crystal & symmetry & system & experiment & theory & remark & result \\
\hline
Cd6S5Se & P3m1, #156 & - & - & Stillinger-Weber (force field) & - & elastic stiffness c44 36.97 GPa; isotropic Poisson ratio (VRH) 0.229; longitudinal wave velocity of the polycrystalline aggregate 4.745 km/s; transverse elastic wave velocity in the polycrystal 2.814 km/s; elastic Debye temperature θD 316.1 K \\
Co6YCeB4 & P6/mmm, #191 & - & - & PET-OMat-S (machine-learned potential) & - & elastic stiffness c44 119.2 GPa \\
NbHfCN & P4/mmm, #123 & - & - & PET-MAD-S 1.6 (machine-learned potential) & - & elastic stiffness c44 103.2 GPa; isotropic Poisson ratio (VRH) 0.252; longitudinal wave velocity of the polycrystalline aggregate 6.449 km/s; transverse elastic wave velocity in the polycrystal 3.716 km/s; elastic Debye temperature θD 544.5 K \\
Al2Hf8C3N3 & P3m1, #156 & - & - & PET-OMat-S (machine-learned potential) & - & elastic stiffness c44 119.6 GPa \\
AlRuLa2O6 & P4/mmm, #123 & - & - & MACE-MPA-0 (machine-learned potential) & - & elastic stiffness c44 42.72 GPa \\
In4P3Sb & R3m & - & - & r2SCAN & doubtful & elastic stiffness c44 25.50 GPa; isotropic Poisson ratio (VRH) 0.405; Vickers hardness HV from an empirical formula 1.810 GPa; longitudinal wave velocity of the polycrystalline aggregate 3.875 km/s; transverse elastic wave velocity in the polycrystal 1.548 km/s; elastic Debye temperature θD 172.0 K \\
rocksalt ZrN & - & - & C44 = 138 GPa (295 K, neutron scattering), Poisson's ratio = 0.25, Debye temperature = 515 K (B1, calorimetric, computed per mole of metal atoms only, low-temperature specific heat) & r2SCAN & - & elastic stiffness c44 124.3 GPa; isotropic Poisson ratio (VRH) 0.253; longitudinal wave velocity of the polycrystalline aggregate 8.086 km/s; transverse elastic wave velocity in the polycrystal 4.652 km/s; elastic Debye temperature θD 670.5 K \\
NbMoN2 & P63/mmc & - & - & PET-OMAD-S (machine-learned potential) & - & elastic stiffness c44 232.4 GPa \\
In2ScLaO6 & P-3m1, #164 & - & - & MACE-MPA-0+D3(BJ) (machine-learned potential) & - & elastic stiffness c44 61.32 GPa; isotropic Poisson ratio (VRH) 0.351; longitudinal wave velocity of the polycrystalline aggregate 5.984 km/s; transverse elastic wave velocity in the polycrystal 2.868 km/s; elastic Debye temperature θD 394.2 K \\
Zr5AuSn3 & P63/mcm & - & - & SevenNet-l3i5 (machine-learned potential) & - & elastic stiffness c44 34.73 GPa; isotropic Poisson ratio (VRH) 0.321; longitudinal wave velocity of the polycrystalline aggregate 4.373 km/s; transverse elastic wave velocity in the polycrystal 2.247 km/s; elastic Debye temperature θD 266.7 K \\
Pd & Fm-3m & - & C44 = 71.6 GPa (fcc), Poisson's ratio = 0.39 (fcc), longitudinal speed of sound = 4540 m/s, or 4.54 km/s (fcc, 293 K), transverse speed of sound = 2.005 km/s (cubic, 0 K), Debye temperature = 275 K (from elastic constants, elastic constants extrapolated to 0 K) & optB88-vdW & - & elastic stiffness c44 62.78 GPa; isotropic Poisson ratio (VRH) 0.388; longitudinal wave velocity of the polycrystalline aggregate 4.462 km/s; transverse elastic wave velocity in the polycrystal 1.908 km/s; elastic Debye temperature θD 258.9 K \\
Al2Tl2AuCo & R-3m, #166 & - & - & MACE-MPA-0 (machine-learned potential) & - & elastic stiffness c44 17.92 GPa \\
NbN & Fm-3m, #225 & - & C44 = 117 GPa (295 K, neutron scattering), Poisson's ratio = 0.26 (sound velocity), Debye temperature = 363 K (calorimetric, heat capacity); NbN (hexagonal epsilon-NbN, P63/mmc): longitudinal speed of sound = 8.77 km/s (ceramic, 300 K, ultrasonic interferometry), transverse speed of sound = 4.91 km/s (ceramic, 300 K, ultrasonic interferometry) & revPBE & - & elastic stiffness c44 72.70 GPa; isotropic Poisson ratio (VRH) 0.322; longitudinal wave velocity of the polycrystalline aggregate 7.511 km/s; transverse elastic wave velocity in the polycrystal 3.846 km/s; elastic Debye temperature θD 578.4 K \\
TaSi3C4 & P3m1 & - & - & PET-OMat-S (machine-learned potential) & - & elastic stiffness c44 72.70 GPa; isotropic Poisson ratio (VRH) 0.258; longitudinal wave velocity of the polycrystalline aggregate 7.873 km/s; transverse elastic wave velocity in the polycrystal 4.499 km/s; elastic Debye temperature θD 660.7 K \\
NaPd2O3 & R-3m & - & - & MACE-MPA-0 (machine-learned potential) & - & elastic stiffness c44 4.18 GPa; isotropic Poisson ratio (VRH) 0.365 \\
LiIrAl2 & Fm-3m & on the lattice of LiIrGa2 & - & PBEsol & - & elastic stiffness c44 107.8 GPa; direction-averaged Drude plasma frequency 7.030 eV; direction-averaged ρλ 8.521 10⁻¹⁶ Ω m²; isotropic Poisson ratio (VRH) 0.294; longitudinal wave velocity of the polycrystalline aggregate 5.407 km/s; transverse elastic wave velocity in the polycrystal 2.921 km/s \\